Computed values

According to r2SCANh, WCl4 [No. 12] has a spin moment of W of 0.00 μB.
At the PBE+D3 level, Rb2CuCl4 [No. 64] shows a bulk modulus of 16 GPa.
At the r2SCAN level, La10OSe14 [No. 142] shows a lattice constant a of 16.002 Å and a lattice constant c of 21.167 Å. As measured, it has a = 15.92, c = 21.065 Å (293 K, diffraction).
According to DD-RSH-CAM with spin-orbit coupling, B2 CsAu (using the r²SCAN-relaxed structure) has a calculated least direct gap of 1.62 eV.
At the PBE level, karrooite (MgTi2O5) [No. 63] shows a formation energy of -3.00 eV per atom. When MgTi2O5 (Cmcm) is measured, the formation enthalpy is -2509.3 kJ/mol (298 K, solution calorimetry).
According to PBE+D3, Rb2CuVS4 [No. 70] has a formation energy of -1.03 eV per atom.
According to LAK, zincblende BP [No. 216] has a longitudinal speed of sound of 11.8 km/s, a transverse speed of sound of 7.86 km/s and a Debye temperature of 1121 K. Experimentally, BP (F-43m) has a Debye temperature of 985 K.
At the LDA level, Rb3Nb2AsSe11 [No. 9] shows a volume of 26.8 Å³ per atom. Measurements on it find a volume of 29.12 Å³/atom (diffraction).
At the LDA level, CsGeI3 [No. 160] shows a formation energy of -0.84 eV per atom.
At the vdW-DF2 level, rocksalt BaSe [No. 225] (remark: without LO-TO splitting) shows a highest zone-center phonon frequency of 100 cm⁻¹. In experiments on BaSe (Fm-3m), the highest zone-centre phonon is 100 cm⁻¹ (infrared reflection TO mode).
According to vdW-DF3-opt2, terbium iron garnet (Tb3Fe5O12) has an isotropic shear modulus of 69.6 GPa, an isotropic Young's modulus of 182 GPa, an isotropic Poisson's ratio of 0.310, an elastic constant C11 of 254 GPa, an elastic constant C12 of 112 GPa and an elastic constant C13 of 112 GPa.
At the BEEF-vdW level, matlockite-type PbBrF shows an elastic constant C33 of 11.0 GPa, an elastic constant C44 of 9.3 GPa and an elastic constant C66 of 20.5 GPa.